DFT results

Crystal & Symmetry & Case & Method & Remark & Result & observed \\
\hline
ordered W0.5Mo0.5S1.75Se0.25 & - & 2D sheet, under an in-plane biaxial strain of +1% & PBE & doubtful & E_vac − E_CBM 4.1 eV & - \\
BiAl10InBa10 & Pmm2 & (001) biaxial strain, ε = +0.8% & SevenNet-l3i5 (machine-learned potential) & - & atomic volume 33 A^3/atom & - \\
InAlPAs & Pmm2 & +1.2% biaxial strain in the (001) plane & PBE & - & atomic volume 25 A^3/atom & - \\
ordered Sn0.5Ge0.25Si0.25 & R3m & (0001) biaxial strain, ε = +3.6% & PBEsol & - & atomic volume 30 A^3/atom & - \\
Zr3GeO8 & P2/m & - & MACE-MPA-0 (machine-learned potential) & - & lowest zone-centre optic mode frequency (negative when imaginary) 49.97 1/cm & - \\
Hg2TeO3 & Pma2 & pressurized to 1.5 GPa & HSE06@PBE & - & computed energy gap 2.6 eV & - \\
AlB5N3P3 & P-6m2 & - & rev-vdW-DF2 & - & enthalpy of formation 0.0 eV atom⁻¹ & - \\
PdCo & R-3m & - & LDA & - & density of states N(E) averaged over approximately EF ± 0.2 eV 1.125 states/eV per atom; average Fermi velocity 3.493 10⁵ m/s; spin polarization near the Fermi level -73.04 %; largest atomic spin magnetic moment 1.864 Bohr magnetons & Co0.5Pd0.5 (alloy, Fm-3m): ordered moment 1.97 μB (for Co, magnetic diffuse neutron scattering) \\
cubic perovskite TiBaO3 & - & uniaxially strained by -1% along [111] & PET-MAD-S 1.6 (machine-learned potential) & - & strain energy per atom 1.233 meV atom⁻¹; uniaxial stress (+ tensile, − compressive) -3.096 GPa & - \\
PdSi & P213 & cell parameters taken from CoSi & revPBE & - & density of states N(E) averaged over approximately EF ± 0.2 eV 0.300 states/eV per atom & - \\
Al2B2N3Sb & P3m1 & pressurized to 15 GPa & PBEsol & - & unit-cell parameter a 3.020 Å; c lattice constant 10.37 Å; ρ 4.854 g/cm3; average nearest-neighbor distance 1.702 Å; shortest bond length from Al to its first coordination sphere 1.843 Å; longest Al–neighbour distance in the first coordination sphere 1.858 Å & - \\
ordered BeIr2Ga0.5Al0.5 & R-3m & (0001)-plane biaxial strain: +1.6%, cell clamped out of plane & r²SCAN & - & density of states N(E) averaged over approximately EF ± 0.2 eV 0.228 states/eV per atom; strain energy per atom 11.05 meV atom⁻¹; average in-plane stress (tensile positive) 8.795 GPa & - \\
ordered Hf0.25Zr0.5Ti0.25S2 & P-42m & - & PBE & - & enthalpy of formation -1.3 eV atom⁻¹ & - \\
TiMoSe2Te2 & P-6m2 & +0.8% biaxial strain in the (0001) plane & vdW-DF & - & density of states N(E) averaged over approximately EF ± 0.2 eV 0.417 states/eV per atom & - \\
Na & Im-3m & - & PBEsol & - & bulk modulus K 8 GPa & bulk modulus 6.6 GPa (isothermal) \\
Rb2NaFeSi2 & Ibam & - & PBE & - & net magnetic moment μ 0.0 μB/atom & - \\